First-principles data

LaPO3 (space group R3m) was studied in AM05, where its hole eff. mass (directional harmonic avg.) equals 1.423 mₑ.
Within DFT (PBEsol), Ba3Cu2O5 (space group Immm) is found to have a bulk modulus K of 100 GPa.
Within OFR2, BaHfIrAl (space group F-43m) is found to have an enthalpy of formation of 0.06 eV/atom.
Within DFT (r2SCAN), Mn5Fe (space group Cmmm) (remark: doubtful) is found to have a total magnetic moment per atom of 1.29 μB/atom.
Cd3SSeTe (space group P3m1) was studied in DFT (PBEsol), where its shear modulus (VRH average) equals 14.87 GPa, its isotropic Young's modulus in the Voigt–Reuss–Hill (VRH) scheme equals 40.54 GPa, its elastic tensor component C11 equals 73.45 GPa, its elastic tensor component C12 equals 39.14 GPa, its elastic tensor component C13 equals 34.86 GPa and its elastic tensor component C33 equals 80.64 GPa.
Within hybrid DFT (HSE06), B2 MnPd (under biaxial strain of -1.2% in the (001) plane) (remark: not the ground state) is found to have a density of states within about 0.2 eV of the Fermi energy of 0.309 states/eV per atom, a degree of spin polarisation around EF of -11.04 %, a maximum site-projected spin moment of 4.486 Bohr magnetons and a mean biaxial stress (tension positive) of 1.779 GPa. In experiments on unstrained MnPd (P4/mmm), the ordered moment is 4.4 μB (for Mn, neutron diffraction).
Within HSE06+D3(BJ), AlSeH (space group P1) (constrained to the GaSeH lattice) is found to have a calculated band-gap energy of 2.48 eV.
Within SCAN0, half-Heusler ZrPdSn (under biaxial strain of -1% in the (111) plane) is found to have an atomic volume of 20.7 A^3/atom. Measurements on unstrained ZrPdSn (F-43m) find a volume of 21.05 Å³/atom (diffraction).